Calculations on Si3GeSn2 (Imm2) with DFT-LDA yield a formation energy of 0.1 eV per atom. With PET-MAD-S 1.6 (machine-learned potential), we obtain for LiCu₄PBi₂ (P4/mmm) a formation energy of 0.0 eV per atom. Calculations on Cs₂KMnF₆ (I4/mmm) with PBE+U yield a formation energy of -3.0 eV per atom. With DFT-LDA, we obtain for CdSnS₂ (R3m) (remark: doubtful: it includes the strain energy of another functional's geometry) a formation energy of -0.4 eV per atom. With r2SCAN meta-GGA, we obtain for ordered Ba₀.₇₅Ca₀.₂₅ (Fm3̄m) a formation energy of 0.0 eV per atom. With DFT (PBE), we obtain for CsYF₄ (R3̄m) (remark: doubtful: it includes the strain energy of another functional's geometry) a formation energy of -3.7 eV per atom. Calculations on TaSn₂ReS₈ (P2/m) with DFT-LDA (remark: doubtful: it includes the strain energy of another functional's geometry) yield a formation energy of -0.6 eV per atom. With DFT (PBE), we obtain for Mg₂Zn₂Se₃Te (Cm) a formation energy of -0.9 eV per atom. With MACE-MPA-0 (machine-learned potential), we obtain for VTiSi2 (Pmmm) a formation energy of -0.4 eV per atom. Calculations on PbBi₂ZrO₆ (R3) with PW91 (remark: doubtful: it includes the strain energy of another functional's geometry) yield a formation energy of -1.8 eV per atom. With PET-MAD-S 1.6 (machine-learned potential), we obtain for Y2ScAlN4 (R3m) a formation energy of -1.8 eV per atom. With WC, we obtain for WNb₂CN₂ (C2) (remark: doubtful: it includes the strain energy of another functional's geometry) a formation energy of -0.9 eV per atom. With PBE+U, we obtain for BaNi2Al2O7 (P-1) a formation energy of -2.3 eV per atom. Calculations on ordered In₀.₂₅Ga₀.₇₅N (P3m1) with r2SCAN meta-GGA yield a formation energy of -0.5 eV per atom. With optB88-vdW, we obtain for 1T-TiSe₂ a formation energy of -1.2 eV per atom. With DFT (PBE), we obtain for PbSi₅C₃Ge₃ (P3m1) (remark: doubtful: it includes the strain energy of another functional's geometry) a formation energy of 0.5 eV per atom. With DFT (PBEsol), we obtain for HCoSe2 (Cmcm) a formation energy of -0.2 eV per atom. Calculations on TiMoN2 (R-3m) with SevenNet-0 (machine-learned potential) yield a formation energy of -1.1 eV per atom. Calculations on CrB-type CaSi (Cmcm) with WC yield a formation energy of -0.6 eV per atom. Experimentally, CaSi (Cmcm) has a formation enthalpy of -99.2 kJ/mol (give or take 0.023, at 298 K, from vapour pressures by Knudsen effusion). Calculations on MgZnZr₂O₆ (Cm) with rSCAN (remark: doubtful: it includes the strain energy of another functional's geometry) yield a formation energy of -3.1 eV per atom. Calculations on In₃P₂Sb (Imm2) with DFT (PBEsol) yield a formation energy of -0.2 eV per atom. Calculations on InGaSbAs (R3m) with DFT (PBEsol) yield a formation energy of -0.2 eV per atom. Calculations on SrFe₂SnO₆ (P4/mmm) with DFT (PBEsol) (remark: doubtful: it includes the strain energy of another functional's geometry) yield a formation energy of -1.6 eV per atom. With DFT (PBE), we obtain for LiCo₆Ge₆ (P6/mmm) a formation energy of -0.3 eV per atom. Calculations on TiVO₄ (I4̄m2) (initial structure: F₂₂₂) with r2SCAN meta-GGA (remark: doubtful: it includes the strain energy of another functional's geometry) yield a formation energy of -2.9 eV per atom. Calculations on C14 TiCr₂ (P6₃/mmc) with DFT (PBEsol) yield a formation energy of -0.1 eV per atom. With PW91, we obtain for SrCaZr2O6 (Pmm2) (remark: doubtful: it includes the strain energy of another functional's geometry) a formation energy of -3.3 eV per atom. With SevenNet-0 (machine-learned potential), we obtain for Hf3Mo2CrN6 (P3m1) (remark: not the ground state) a formation energy of -0.9 eV per atom. With PW91, we obtain for Ta₂WCo₉ (R3m) (remark: doubtful: it includes the strain energy of another functional's geometry) a formation energy of -0.2 eV per atom. With rSCAN, we obtain for Al₈N₅P₃ (P3m1) (remark: doubtful: it includes the strain energy of another functional's geometry) a formation energy of -1.0 eV per atom. Calculations on W₂Ti₂STe₇ (Cm) with rev-vdW-DF2 yield a formation energy of -0.4 eV per atom. Calculations on TiGeCSi (P3m1) with vdW-DF-cx (remark: doubtful: it includes the strain energy of another functional's geometry) yield a formation energy of 0.0 eV per atom.